Crystal & Symmetry & Case & experiment & Theory & Remark & Result \\
\hline
Ag2AsGaO4 & P-3m1 & - & - & DFT-PBEsol & - & bulk modulus 134 GPa \\
MgIn$_{4}$GaO$_{8}$ & R3m, no. 160 & - & - & DFT-r2SCAN & - & formation energy -1.91 eV/atom \\
Rh$_{3}$Pt$_{3}$Au$_{2}$Zn$_{4}$ & I4/mmm, no. 139 & - & - & DFT-PBEsol & - & speed of sound (longitudinal, polycrystalline) 4.352 km s⁻¹; aggregate shear-wave velocity V$_{S}$ 1.966 km s⁻¹; θ$_{D}$ from the mean sound velocity 272.4 K \\
RhCu & Pm$\bar{3}$m, no. 221 & - & - & HSE12 & - & total magnetic moment per atom 0.63 μB per atom \\
LaSeO$_{3}$H & P2$_{1}$/m, no. 11 & - & - & DFT-HSE06 & - & mass density 3.803 g/cm3; avg. NN distance r$_{NN}$ 1.905 Å; lattice parameter a 4.685 Å; cell parameter along the b axis 7.363 Å; c lattice constant 6.778 Å; conventional unit-cell parameter β 94.56 ° \\
CaAl$_{2}$S$_{4}$ & I422, no. 97 & on the lattice of SrAl2S4 & unstrained CaAl2S4 (Fddd): band gap = 4.83 eV (single crystal, 13 K, optical absorption) & WC & - & theoretical direct gap E$_{g}$,dir 3.627 eV \\
Hf2Zr2CN3 & P-3m1 & - & - & DFT-HSE06 & - & lowest zone-center optical phonon frequency (negative if imaginary) 98.87 cm^-1 \\
MgMo4AlC2 & P-6m2 & - & - & DFT-PBEsol & - & DOS near E$_{F}$ (about ±0.2 eV) 0.551 states/eV per atom; polycrystalline shear modulus in the Voigt-Reuss-Hill approximation 113.4 GPa; VRH Young's modulus 278.9 GPa; elastic stiffness coefficient c$_{11}$ 328.4 GPa; elastic stiffness coefficient c$_{12}$ 82.55 GPa; elastic stiffness coefficient c$_{13}$ 111.5 GPa \\
Lu2ZrIn & P4/mmm & - & - & HISS & - & lowest zone-center optical phonon frequency (negative if imaginary) 85.22 cm^-1 \\
TiV$_{2}$Ga$_{3}$ & Cmmm, no. 65 & -1.2% uniaxial strain along [010] & - & DFT-r2SCAN & - & theoretical energy gap 0.00 eV \\
YOs2P2 & I4/mmm & - & - & HSE12s & without LO-TO splitting & highest-frequency Γ mode without LO–TO splitting 480 cm^-1 \\
GaAl2BP4 & R3m & on the lattice of GaAl2BAs4 & - & DFT-r2SCAN & - & lowest zone-center optical phonon frequency (negative if imaginary) 83.24 cm^-1 \\
TiO2 & Pna21 & - & TiO2 (P42/mnm): volume = 10.39 Å³/atom (diffraction) & DFT-PBEsol & - & V/N 24.1 Å3/atom \\
SrPt$_{4}$O$_{8}$ & R$\bar{3}$m, no. 166 & on the lattice of SrNi4O8 & - & r2SCAN+rVV10 & - & DOS near E$_{F}$ (about ±0.4 eV) 0.545 states/eV per atom \\
Y$_{3}$C & Immm, no. 71 & - & - & DFT-HSE06 & - & V/N 25.8 Å3/atom \\
MnFe$_{2}$Rh & I4/mmm, no. 139 & - & - & DFT-r2SCAN & doubtful: it relaxed to a cell whose proportions differ from the given one's by over 8% & elastic stiffness coefficient c$_{33}$ 205.6 GPa; elastic stiffness coefficient c$_{44}$ 67.17 GPa; largest local magnetic moment (spin contribution) 3.640 Bohr magnetons \\